Simulation summary

1. MgMnSe2 (P-3m1): PBE+U (remark: not the ground state) largest spin moment on one atom 4.462 μB
2. Sr2MnReO6 (Fm-3m): PBE+U largest spin moment on one atom 4.530 μB
3. Cs2 F9 Rb1 V2 (P6_3/mmc, No. 194): PBE+U largest spin moment on one atom 1.890 μB
4. Al2 Mn1 Te4 (Fmm2, No. 42), -2.4% biaxial strain in the (001) plane, other dimensions held: PBE largest spin moment on one atom 4.549 μB
5. Fe2 Sc3 Si3 (Cmcm, No. 63): PBE largest spin moment on one atom 0.000 μB
6. rhombohedral lithium nickel oxide: HSE03 largest spin moment on one atom 1.133 μB
7. Zr4CoPt15 (P4/mmm): PBE largest spin moment on one atom 1.960 μB
8. Li2Ni2Ge2O7 (Ama2): PBE+U largest spin moment on one atom 1.790 μB
9. Fe3 O6 Tl1 (P2/c, No. 13): PBE+U largest spin moment on one atom 4.270 μB
10. Mn1 S5 Zn4 (P3m1, No. 156), -2.4% biaxial strain in the (11-20) plane: PBE largest spin moment on one atom 4.277 μB, energy relative to the unstrained cell 8.756 meV/atom, mean in-plane stress, positive in tension -2.749 GPa
11. Ba2 O6 Ru1 Ti1 (P4/mmm, No. 123), -1.5% biaxial strain in the (001) plane: PBEsol (remark: doubtful) largest spin moment on one atom 0.023 μB
12. full-Heusler Co2FeSi: LAK largest spin moment on one atom 3.147 μB; vs expt.: ordered moment = 2.6 μB (L2_1 full Heusler, for Fe, 300 K, XMCD at L2)
13. As1 Mn1 Nb4 (P4/mcc, No. 124): PBE largest spin moment on one atom 0.900 μB
14. O4 Ta1 V1 (Cmc2_1, No. 36): PBE largest spin moment on one atom 1.888 μB
15. Ni3 O6 S1 (R3, No. 146), +0.75% biaxial strain in the (0001) plane: LDA+U (remark: not the ground state) largest spin moment on one atom 1.702 μB
16. Ca1 Na2 O7 V2 (I4/mmm, No. 139): PBE+U largest spin moment on one atom 0.000 μB